With WC, we obtain for Mg₂PtPd (No. 139) a volume per atom of 15.5 Å3/atom.

Calculations on In₂S (No. 63) with PBEsol yield a volume per atom of 23.9 Å3/atom.

With OFR2, we obtain for Cd₂SnGeP₄ (No. 82) (+3.6% biaxial strain in the (100) plane) a volume per atom of 24.4 Å3/atom.

With AM05, we obtain for AlY₂LuO₆ (No. 156) a volume per atom of 12.1 Å3/atom.

With r2SCAN, we obtain for Sc₃AlN₄ (No. 139) (-1% biaxial strain in the (001) plane) a volume per atom of 10.6 Å3/atom.

Calculations on TiIrP (No. 189) with PBEsol yield a volume per atom of 13.7 Å3/atom.

Calculations on Nb2Al (I4/mmm) with PBEsol yield a volume per atom of 17.0 Å3/atom.

Calculations on Ti₄Si₃Ge (No. 65) with PET-MAD-S 1.6 (machine-learned potential) yield a volume per atom of 14.8 Å3/atom.

Measurements on unstrained YbCo2 (Fd-3m) find a volume of 15.04 Å³/atom (diffraction). Calculations on YbCo2 (Fd-3m) (+3% biaxial strain in the (001) plane) with PBEsol (remark: doubtful) yield a volume per atom of 14.6 Å3/atom.

When ReO3 (Pm-3m) at ambient pressure is measured, the volume is 13.02 Å³/atom (diffraction). Calculations on cubic ReO₃ (No. 221) (at 6 GPa) with SOGGA yield a volume per atom of 13.0 Å3/atom.

Calculations on MAX-phase Ti₂GaN with PET-MAD-S 1.6 (machine-learned potential) yield a volume per atom of 12.9 Å3/atom.

With PBEsol, we obtain for Cd₅Se₃Te₂ (No. 44) (+0.8% biaxial strain in the (010) plane) a volume per atom of 30.7 Å3/atom.

With LDA, we obtain for In₃GaP₂Sb₂ (No. 12) a volume per atom of 22.3 Å3/atom.

When unstrained Ba3In2O6 (I4/mmm) is measured, the volume is 17.33 Å³/atom (diffraction). Calculations on Ba₃In₂O₆ (No. 139) (-2% biaxial strain in the (110) plane) with r2SCAN yield a volume per atom of 16.9 Å3/atom.

With mBEEF, we obtain for Mg₃ZnO₄ (No. 156) (+1.5% biaxial strain in the (0001) plane) a volume per atom of 12.1 Å3/atom.

Calculations on Ag₂GeS₂Te (No. 44) with SG4 yield a volume per atom of 24.3 Å3/atom.

With MEAM (force field), we obtain for Co5NiAl2 (I4/mmm) a volume per atom of 11.8 Å3/atom.

With HSE06, we obtain for SrMg₂Se₃ (No. 71) a volume per atom of 23.9 Å3/atom.

Calculations on Ga₂NAs (No. 156) (-0.5% biaxial strain in the (0001) plane) with PET-MAD-S 1.6 (machine-learned potential) yield a volume per atom of 16.6 Å3/atom.

As measured, K3Ag3As2 (R-3m) has a volume of 27.64 Å³/atom (diffraction). Calculations on K₃Ag₃As₂ (No. 166) with r2SCAN yield a volume per atom of 27.6 Å3/atom.

With r2SCAN+rVV10, we obtain for Mo4S3SeTe4 (P3m1) a volume per atom of 21.7 Å3/atom.

Calculations on Fr2LaInI6 (Fm-3m) with SOGGA11 yield a volume per atom of 68.3 Å3/atom.

Calculations on Sn7Ge3PbSi (P3m1) with PBEsol yield a volume per atom of 30.9 Å3/atom.

When MoIr (Pmma) is measured, the volume is 14.64 Å³/atom (diffraction). With r2SCAN+rVV10, we obtain for MoIr (No. 123) a volume per atom of 14.6 Å3/atom.